KNb4O5F (P4/mmm); SevenNet-l3i5 (machine-learned potential); formation energy: -2.26 eV/atom
SnSiO4 (P63); PBE; hole mass (harmonic mean over directions): 3.106 m_e
pyrochlore Y2Hf2O7, -2% uniaxial strain along [001]; PBE; volume: 13.1 Å³/atom
GeSi3O8 (Immm), +6.75% shear strain between [010] and [100]; PBEsol; calculated smallest direct gap: 3.770 eV
LuIn2GaO6 (P-6m2); r²SCAN; bulk modulus: 172 GPa
LaAlS3 (I-4m2), on the lattice of LaAlSe3; HSE06; calculated smallest direct gap: 0.954 eV
TaSSe (R3m); optB88-vdW; volume: 21.2 Å³/atom
Fe3CoNi8 (P2/m), -1.5% biaxial strain in the (010) plane; MEAM (force field); energy relative to the unstrained cell: 4.730 meV/atom; mean in-plane stress, positive in tension: -4.570 GPa
GeSi5N8 (I-4), at 8 GPa; PBEsol; volume: 9.6 Å³/atom
ZnPt2In3 (R3m); LDA; density of states within about 0.2 eV of the Fermi level: 0.434 states/eV per atom
rhombohedral BiFeO3 (R3c), at 8 GPa; PBE; largest spin moment on one atom: 3.451 μB; vs lab value: BiFeO3 (perovskite, R3c) at ambient pressure: ordered moment = 3.7 μB (for Fe, neutron diffraction)
Au3InBi (P2/m); PBE; formation energy: -0.01 eV/atom
Nb2O5 (Pbam); PET-OMat-S (machine-learned potential); volume: 18.3 Å³/atom; vs lab value: Nb2O5 (C2/c): volume = 11.91 Å³/atom (diffraction)
CuNiSi2O6 (C2/c); r²SCAN; net magnetic moment: 0.30 μB/atom
CaMg2Bi2 (P-3m1); HSE06; calculated band gap: 1.09 eV
InAlPAs (Pmm2); CHGNet 0.3.0 (machine-learned potential); volume: 24.7 Å³/atom
BiF3 (Pm-3m); PET-OMAD-S (machine-learned potential); bulk modulus: 65 GPa
B2Al3P4As (R3m); PBEsol; volume: 17.2 Å³/atom
wurtzite CdSe (P63mc), -3% uniaxial strain along [0001]; bond-order (force field); lowest optical phonon at the zone centre (negative if imaginary): 61.93 cm⁻¹
2H-SiC (P63mc), -1.5% biaxial strain in the (0001) plane; Vashishta (force field) (remark: without LO-TO splitting); highest zone-center phonon frequency: 1028 cm-1; vs lab value: unstrained SiC (3-layer polytype, F-43m): highest zone-centre phonon = 795 cm⁻¹ (Raman)
HfSi5N8 (I-4); GFN1-xTB (tight binding) (remark: doubtful: the cell is unstable against strain in DFT); elastic constant C44: 80.96 GPa; Poisson's ratio (Hill average): 0.343; longitudinal speed of sound in a polycrystal: 7.739 km/s; transverse speed of sound in a polycrystal: 3.782 km/s; elastic Debye temperature: 568.1 K
Sn3SiS8 (Immm); PBE; formation energy: -0.20 eV/atom
Zn2Hg2SeTe3 (Pmm2); PBE; density: 6.554 g/cm³; mean distance to the nearest neighbour: 2.663 Å; lattice constant a: 4.440 Å; lattice constant b: 8.937 Å; lattice constant c: 6.344 Å; mean distance from the Zn site to its 4 nearest neighbours: 2.654 Å
W2S3Se, 2D form, +0.75% biaxial strain in its plane; GFN1-xTB (tight binding); calculated band gap: 2.02 eV
EuFe6Ga2Ge4 (P6/mmm); PBE+U; formation energy: -0.22 eV/atom
Cu2InAlO4 (P-3m1); HSE03; calculated smallest direct gap: 3.064 eV
FePt3Ni2 (P2/m); r²SCAN; density of states within about 0.4 eV of the Fermi level: 0.852 states/eV per atom; spin polarisation near the Fermi level: -56.76 %; largest spin moment on one atom: 3.272 μB
AuInS3 (Cc), on the lattice of AuGaS3; HSE06@PBE (remark: doubtful: the step to a band edge, which was taken from another method's bands, may not hold here); calculated band gap: 0.81 eV
Mg2CdZnO4 (P4mm), +1.6% uniaxial strain along [110]; PBEsol; calculated band gap: 0.68 eV
Bi3Te2Se (P3m1); PBE+D3(BJ); lattice constant a: 4.349 Å; lattice constant c: 23.35 Å; density: 8.344 g/cm³; mean distance to the nearest neighbour: 3.048 Å; shortest distance from Se to its first shell of neighbours: 2.919 Å; longest distance from Se to its first shell of neighbours: 3.098 Å
WSSe (Cm), +3% uniaxial strain along [010]; rev-vdW-DF2; calculated smallest direct gap: 1.440 eV; vs lab value: WSSe (alloy, P63/mmc): optical gap = 1.77 eV (1 layer, micro-photoluminescence peak)
InAlPSb (Pmm2); AM05 (remark: doubtful: it includes the strain energy of another functional's geometry); formation energy: -0.16 eV/atom